First-principles data

With MS-PBEl, we obtain for Ge substituting for Zn in ZnTe [P6422] (1 in 12) (remark: doubtful: it includes the strain energy of another functional's geometry) a substitution energy of 1.14 eV.
With PBEsol, we obtain for TiV2Ru [F-43m] a volume of 13.5 Å³ per atom.
Calculations on LiSr4TaNb2O12 [I4/mmm] with SCAN (remark: doubtful: it includes the strain energy of another functional's geometry) yield an energy of formation of -3.10 eV per atom.
With HSE06, we obtain for Sb at the Se position (Sb_Se) (site 2 of 3) in Cd7Se3Te4 [P1] (1 in 6) a computed widest gap near the Fermi level of 1.089 eV and a computed gap between filled and empty levels of 0.000 eV.
With optB88-vdW, we obtain for HfZr2TaN4 [P3m1] a density of states within about 0.4 eV of the Fermi level of 0.337 states/eV per atom.
Calculations on a (0 1 0)-oriented surface of Rb2HOBr [P21/m] (11.0 Å film) with HLE17 yield an electron affinity of 1.51 eV.
Calculations on a (0 1 0)-oriented surface of ScIn3S6 [P21/m] (5.7 Å film) with LDA yield a computed smallest direct gap of 1.008 eV.
With HSE03, we obtain for Ba2SrInO [P4/mmm] a density of states within about 0.4 eV of the Fermi level of 0.548 states/eV per atom.
With SevenNet-l3i5 (machine-learned potential), we obtain for ScFe2GeC [Cmcm] a volume of 12.9 Å³ per atom.
Calculations on an isolated sheet of YPSe4 [P-1] (2 layers) with HSE06+D3(BJ) yield a computed band gap of 2.16 eV.
With r²SCAN+SOC, we obtain for a (1 1 0)-oriented surface of Zr2AuAg [P4/mmm] (6.5 Å film) a density of states within about 0.2 eV of the Fermi level of 0.977 states/eV per atom.
Calculations on the (100) surface of Ta3W3Mo2 [Immm] (8.0 Å film) with r2SCAN yield a density of states within about 0.2 eV of the Fermi level of 0.947 states/eV per atom.
Calculations on Hf3S5Te [R3] with rev-vdW-DF2 yield a hole mass (harmonic mean over directions) of 0.389 m_e.
With HSE06, we obtain for Pb3SnSe2Te2 [P1] a computed widest gap near the Fermi level of 0.646 eV and a computed gap between filled and empty levels of 0.646 eV.
Calculations on MgIrLiZn [F222] with r2SCAN yield a volume of 14.2 Å³ per atom.
Calculations on BaCo2Si2 [I4/mmm] with MACE-MPA-0 (machine-learned potential) yield an elastic constant C44 of 49.66 GPa, a Poisson's ratio (Hill average) of 0.282, a longitudinal speed of sound in a polycrystal of 4.995 km/s, a transverse speed of sound in a polycrystal of 2.754 km/s and an elastic Debye temperature of 340.9 K.
With PBEsol+D3(BJ), we obtain for Pb at the Al position (Pb_Al) in Ag2AlBO4 [I-4] (1 in 4) (remark: doubtful: the moment doesn't fit the electron count, so bands are partly filled on this k-mesh) a net spin moment of the cell of 0.778 μB and a largest spin moment on one atom of 0.092 μB.
With r2SCAN, we obtain for a (1 1 0)-oriented surface of HfTiNbSi6 [Imm2] (9.1 Å film) a work function of 3.87 eV.
With PBEsol, we obtain for a (0 0 1)-oriented surface of TiSnS4 [P21/c] (9.1 Å film) an electron affinity of 5.10 eV.
Calculations on a neutral Hg-on-Se antisite (next to 4 Hg) in CdHg5Se2Te4 [Cm] (36-atom cell, from the pure elements) with HSE06 (remark: doubtful: it includes the strain energy of another functional's geometry) yield a defect formation energy of 2.25 eV.
With HSE06, we obtain for a (0 1 0)-oriented surface of ScZnSn [Pnma] (6.4 Å film) a computed band gap of 0.00 eV.
With r²SCAN+D3(BJ), we obtain for NbSn2PtTe2Se6 [P-1] a volume of 26.4 Å³ per atom.
With PBEsol, we obtain for Ba6Ga5N [R-3c] a density of states within about 0.4 eV of the Fermi level of 0.474 states/eV per atom.
With HISS, we obtain for a (1 1 0)-oriented surface of BaMgH4 [Cmcm] (7.9 Å film) a computed smallest direct gap of 3.561 eV.
With PBEsol, we obtain for a (1 0 0)-oriented surface of BaPt4Si4 [I4/m] (8.4 Å film) a surface energy of 1.36 J/m².
Calculations on Mn substituting for Mg in MgO2 [Pa-3] (1 in 16) with DD-r²SCANH yield a computed widest gap near the Fermi level of 7.546 eV, a computed gap between filled and empty levels of 7.546 eV, a net spin moment of the cell of 5 μB and a largest spin moment on one atom of 4.481 μB. When MgO2 (Pa-3) is measured, the optical gap is 4.41 eV (nanostructure, UV-Vis absorption).
Calculations on Sn at the Al position (Sn_Al) in CuGa4Al [I4/mcm] (1 in 4) with BEEF-vdW yield a density of states within about 0.4 eV of the Fermi level of 0.347 states/eV per atom.
Calculations on Nb4AlSiC2 [P-6m2] with HISS yield a computed band gap of 0.00 eV.
Calculations on a neutral S vacancy in Sr3SSe2 [Immm] (30-atom cell, from the pure elements) with PBEsol+D3 (remark: doubtful: it includes the strain energy of another functional's geometry) yield a defect formation energy of 5.53 eV.
With HSE06, we obtain for a (0 1 0)-oriented surface of Ge6SiC [Cm] (9.4 Å film) a computed smallest direct gap of 0.571 eV.
With vdW-DF-cx, we obtain for TaMoSi [Ima2] (remark: doubtful: it includes the strain energy of another functional's geometry) an energy of formation of -0.44 eV per atom.
With SOGGA11, we obtain for In substituting for Ga in Rh7Ga [Fm-3m] (1 in 4) a substitution energy of 0.71 eV.